{"compound": "tetragonal AlBP2", "space_group": "P-4m2", "method": "PET-OMat-S (machine-learned potential)", "average volume per atom [Å3/atom]": 16.0}
{"compound": "monoclinic ordered Sn0.75Ge0.25Se2", "space_group": "P2/m", "method": "PBE+D3(BJ)", "average volume per atom [Å3/atom]": 24.7}
{"compound": "orthorhombic AgCaO2", "space_group": "Cmme", "system": "-2.4% uniaxial deformation along [001]", "method": "MACE-MPA-0 (machine-learned potential)", "average volume per atom [Å3/atom]": 13.6}
{"compound": "CdZrCSe", "space_group": "P3m1", "system": "+1% uniaxial strain along [0001]", "method": "PBE+D2", "average volume per atom [Å3/atom]": 22.2}
{"compound": "bcc Fe", "space_group": "Im-3m", "measured": "volume = 11.76 Å³/atom (298 K, diffraction)", "method": "PBE", "average volume per atom [Å3/atom]": 11.5}
{"compound": "Hf3TaTi2N6", "space_group": "C2/m", "system": "-4.5% biaxial strain in the (001) plane", "method": "PET-OMAD-S (machine-learned potential)", "average volume per atom [Å3/atom]": 10.0}
{"compound": "bcc tantalum metal", "measured": "volume = 18.06 Å³/atom (diffraction)", "method": "SCAN", "average volume per atom [Å3/atom]": 17.5}
{"compound": "monoclinic Sn3TiS4Se4", "space_group": "C2/m", "method": "SevenNet-l3i5 (machine-learned potential)", "average volume per atom [Å3/atom]": 25.4}
{"compound": "hexagonal Al5Lu", "space_group": "P6/mmm", "method": "PBEsol", "average volume per atom [Å3/atom]": 18.5}
{"compound": "monoclinic Al2GaSb3", "space_group": "Cm", "system": "ordered, space group Imm2", "method": "PBE", "average volume per atom [Å3/atom]": 30.2}
{"compound": "orthorhombic VWSi2", "space_group": "Pmm2", "method": "PET-OMAD-S (machine-learned potential)", "average volume per atom [Å3/atom]": 13.7}
{"compound": "trigonal GeSn2", "space_group": "P-3m1", "method": "r2SCAN", "average volume per atom [Å3/atom]": 31.0}